r2SCAN+rVV10 gives τ-MnAl in P4/mmm, No. 123 (under uniaxial strain of +0.5% in the [100] direction) an average volume per atom of 13.4 A^3/atom.
rMS-RPBEl predicts that Sc$_{2}$ZrN$_{3}$ in Immm, No. 71 has an average volume per atom of 11.8 A^3/atom.
SevenNet-l3i5 (machine-learned potential) gives Pb$_{4}$HgZnTe$_{6}$ in P3m1, No. 156 an average volume per atom of 42.0 A^3/atom.
DFT-PBEsol predicts that Sc$_{4}$S$_{7}$O in Cm, No. 8 has an average volume per atom of 18.0 A^3/atom.
sX-LDA gives stannite Cu$_{2}$CdSiTe$_{4}$ an average volume per atom of 27.7 A^3/atom.
DFT-r2SCAN gives NaLi$_{2}$Sb in R3m, No. 160 an average volume per atom of 25.0 A^3/atom.
MACE-MPA-0+D3(BJ) (machine-learned potential) gives Mg2GeSiN4 in I-4 an average volume per atom of 11.2 A^3/atom.
DFT-PBEsol predicts that ScPtLi$_{2}$ in P4/mmm, No. 123 (pressure: 10 GPa) has an average volume per atom of 14.5 A^3/atom.
When NbCd3 (Pm-3m) is measured, the volume is 18.72 Å³/atom (diffraction). N12 predicts that NbCd3 in Pm-3m has an average volume per atom of 19.3 A^3/atom.
rVV10 predicts that Sn3WS6Se2 in P3m1 has an average volume per atom of 23.3 A^3/atom.
N12 gives HfPdCuGe2 in I-4m2 an average volume per atom of 15.5 A^3/atom.
mBEEF gives MgCu2Ga in Fm-3m an average volume per atom of 13.5 A^3/atom.
DFT (LDA) gives CdZnIn4O8 in R3m an average volume per atom of 13.0 A^3/atom.
r2SCAN+rVV10 gives CuAlSn in F$\bar{4}$3m, No. 216 an average volume per atom of 18.3 A^3/atom.
DFT-HSE06 predicts that HfPt2Ga in P63/mmc (-0.75% biaxial strain in the (11-20) plane) has an average volume per atom of 16.9 A^3/atom.
DFT-PBEsol gives Zr$_{2}$CB in P4mm, No. 99 an average volume per atom of 13.5 A^3/atom.
DFT-PBEsol gives MgCd$_{3}$Hg$_{2}$S$_{6}$ in P3m1, No. 156 (under uniaxial strain of +0.8% in the [11$\bar{2}$0] direction) an average volume per atom of 24.6 A^3/atom.
PET-MAD-S 1.6 (machine-learned potential) predicts that Hf4RhCd in P4/mmm has an average volume per atom of 20.1 A^3/atom.
DFT-PBEsol gives Ca$_{3}$CuAl$_{3}$Ge$_{2}$ in P$\bar{6}$2m, No. 189 an average volume per atom of 19.8 A^3/atom.
As measured, unstrained MgTe (P63mc) has a volume of 33.00 Å³/atom (diffraction). HSE06+D3 predicts that MgTe in R$\bar{3}$m, No. 166 (under uniaxial strain of +2% in the [11$\bar{2}$0] direction) has an average volume per atom of 33.1 A^3/atom.
DFT-PBEsol gives NaPt2S3 in R-3m an average volume per atom of 20.4 A^3/atom.
TM predicts that AuB in P-3m1 has an average volume per atom of 12.5 A^3/atom.
SOGGA predicts that W$_{3}$Te$_{4}$ in P6$_{3}$/m, No. 176 (under uniaxial strain of +1.5% in the [1$\bar{1}$00] direction) has an average volume per atom of 23.0 A^3/atom.
DFT-PBEsol gives Mg$_{3}$Sc$_{4}$Ti in P4/mmm, No. 123 an average volume per atom of 22.0 A^3/atom.